DFT results

tetragonal K2NbO3F [No. 107] / r²SCAN+rVV10 / atomic volume: 15.1 Å3/atom
tetragonal Cr2BeB2 [No. 127] / DFT (r2SCAN) / atomic volume: 8.2 Å3/atom
Th4Mn6Ge4C3 [Pmmm] / DFT (r2SCAN) / atomic volume: 17.8 Å3/atom
orthorhombic aluminium antimonate (AlSbO4) [No. 18] / DFT-PBE / atomic volume: 10.4 Å3/atom
C14 TiFe2 / DFT (r2SCAN) / atomic volume: 13.3 Å3/atom; vs measured: volume = 13.00 Å³/atom (diffraction)
monoclinic ScVCO2 [No. 11] / r²SCAN+rVV10 / atomic volume: 10.5 Å3/atom
orthorhombic Cr3B4 [No. 71], non-spin-polarized / DFT (r2SCAN) / atomic volume: 7.8 Å3/atom; vs measured: Cr3B4 (Immm): volume = 8.20 Å³/atom (diffraction)
rhombohedral V2WRh9 [No. 166] / DFT (r2SCAN) / atomic volume: 13.7 Å3/atom